## BaSiO3 (space group C2/c), (10-1) surface, ending in O over Ba, from the bulk band edges
HSE06 results
valence band maximum below the vacuum level: 7.41 eV

## Ca2Zr3O8 (space group C2/m), (31-1) surface, ending in O over O and ZrO, from the bulk band edges
HSE06 results
valence band maximum below the vacuum level: 7.51 eV

## Ti2Si2O7 (space group C2/m), (001) surface, ending in O over Si, from the bulk band edges
r2SCAN+U results
valence band maximum below the vacuum level: 9.70 eV

## CaMg₂Sb₂ (space group P3̄m1), (101̄2) surface, Sb-terminated, with Mg beneath, from the bulk band edges
HSE06 results
valence band maximum below the vacuum level: 4.53 eV

## hexagonal Na₃P (space group P6₃/mmc), (101̄0) surface, terminated by a half-occupied layer of Na, with Na₂P beneath, from the bulk band edges
r²SCAN results
valence band maximum below the vacuum level: 2.74 eV

## Zn₂Sn₂AsP₃ (space group C2), (2 0 1̄) surface, terminated by a half-occupied layer of As, with Sn beneath, from the bulk band edges
r²SCAN results
valence band maximum below the vacuum level: 4.84 eV

## CsYP₂O₇ (space group P2₁/c), (0 1 0) surface, O-terminated, with O, O and O beneath, from the bulk band edges
HSE06 results
valence band maximum below the vacuum level: 8.22 eV

## La₆RhGe₂S₁₄ (space group P1), (0 0 1) surface, S-terminated, with S and La beneath, from the bulk band edges
HSE06 results
valence band maximum below the vacuum level: 5.46 eV

## MgZn2O3 (space group Imm2), (132) surface, ending in MgZn2O3 over MgZn2O3, from the bulk band edges
HSE06 results
valence band maximum below the vacuum level: 6.79 eV

## kyawthuite (BiSbO₄), (1 0 0) surface, terminated by a half-occupied layer of Bi, with O beneath, from the bulk band edges
r²SCAN results
valence band maximum below the vacuum level: 5.61 eV

## CsLa₂CuSe₄ (space group Cmcm), (0 0 1) surface, terminated by a half-occupied layer of CsCuSe, with Se beneath, from the bulk band edges
HSE06 results
valence band maximum below the vacuum level: 4.99 eV

## Rb₂Co₃S₄ (space group Ibam), (1 1 0) surface, terminated by a half-occupied layer of Co, with 2 S and Rb beneath, from the bulk band edges
HSE06 results
valence band maximum below the vacuum level: 5.88 eV

## Ca₃CrN₃ (space group Cmcm), (0 1 0) surface, Ca-terminated, with Ca₂N₃ beneath, from the bulk band edges
r²SCAN results
remark: The ionisation energy lies outside the usual range, so it may be wrong
valence band maximum below the vacuum level: 1.61 eV

## 3R β-CuSCN (space group R3m), (11-20) surface, ending in CuSCN over CuSCN, from the bulk band edges
r²SCAN results
valence band maximum below the vacuum level: 4.88 eV
experimental value: CuSCN (3-layer polytype, R3m): ionisation energy = 5.72 eV (film, nanostructure, synchrotron photoemission)

## Sr₂WO₅ (space group Pnma), (1 0 0) surface, terminated by a half-occupied layer of O, with Sr beneath, from the bulk band edges
r²SCAN results
valence band maximum below the vacuum level: 5.43 eV

## Ag₃VSe₃S (space group R3m), (101̄1) surface, terminated by a half-occupied layer of Ag, with 2 Se beneath, from the bulk band edges
r2SCAN+rVV10 results
valence band maximum below the vacuum level: 4.47 eV

## Ba₂Pd(AsO₄)₂ (space group C2/m), (1 0 1̄) surface, O-terminated, with O beneath, from the bulk band edges
HSE06 results
valence band maximum below the vacuum level: 7.45 eV

## CoAs₂ (space group P2₁/c), (0 0 1) surface, As-terminated, with As and Co beneath, from the bulk band edges
r²SCAN results
valence band maximum below the vacuum level: 5.03 eV

## Pd(SeO₃)₂ (space group P2₁/c), (0 0 1) surface, O-terminated, with Se beneath, from the bulk band edges
HSE06 results
valence band maximum below the vacuum level: 7.99 eV

## ordered Mg₀.₅Zn₀.₅O (space group P3m1), (112̄0) surface, MgZnO₂-terminated, with MgZnO₂ beneath, from the bulk band edges
HSE06 results
valence band maximum below the vacuum level: 6.30 eV

## BaNi₂S₄ (space group P2₁/m), (0 1 0) surface, terminated by a half-occupied layer of NiS₂, with BaNiS₂ beneath, from the bulk band edges
r²SCAN results
valence band maximum below the vacuum level: 5.02 eV

## AgGaS₂ (space group Pna2₁), (0 1 0) surface, S-terminated, with AgGa beneath, from the bulk band edges
r²SCAN results
valence band maximum below the vacuum level: 6.16 eV

## La₃SbSe₆ (space group Cmc2₁), (1 1 1) surface, Sb-terminated, with 2 Se beneath, from the bulk band edges
HSE06 results
valence band maximum below the vacuum level: 5.33 eV

## Ga8BiAs7 (space group F-43m), (100) surface, ending in half a plane of Ga over 4 As, 4 Ga and BiAs3, from the bulk band edges
HSE06 results
valence band maximum below the vacuum level: 4.71 eV

## Ag2ZnSiO4 (space group Pc), (011) surface, ending in half a plane of Ag over ZnO, from the bulk band edges
r²SCAN results
valence band maximum below the vacuum level: 6.37 eV

## MgSiTeO₆ (space group P3̄1c), (0001) surface, terminated by a half-occupied layer of Mg, with 3 O beneath, from the bulk band edges
r²SCAN results
valence band maximum below the vacuum level: 6.80 eV

## wurtzite BeTe, (213̄0) surface, BeTe-terminated, with BeTe beneath, from the bulk band edges
HSE06 results
valence band maximum below the vacuum level: 5.51 eV

## ordered Hg₀.₅Cd₀.₅Te (space group Cm), (1 0 1̄) surface, HgCdTe₂-terminated, with HgCdTe₂ beneath, from the bulk band edges
r2SCAN+rVV10 results
valence band maximum below the vacuum level: 5.26 eV

## Ba₂Zn₂O₂TeSe (space group P3m1), (112̄0) surface, Ba₂Zn₂O₂TeSe-terminated, with Ba₂Zn₂O₂TeSe beneath, from the bulk band edges
r²SCAN results
valence band maximum below the vacuum level: 3.86 eV

## Li3PO4 (space group Pnma), (210) surface, ending in Li over O and Li, from the bulk band edges
r²SCAN results
valence band maximum below the vacuum level: 6.29 eV

## BiS₂ (space group C2/m), (0 1 0) surface, BiS₂-terminated, with BiS₂ beneath, from the bulk band edges
r2SCAN+rVV10 results
valence band maximum below the vacuum level: 5.35 eV

## Ti3Pt4Bi2Sb2 (space group I-42m), (101) surface, ending in half a plane of Bi over Pt, from the bulk band edges
HSE06 results
valence band maximum below the vacuum level: 4.60 eV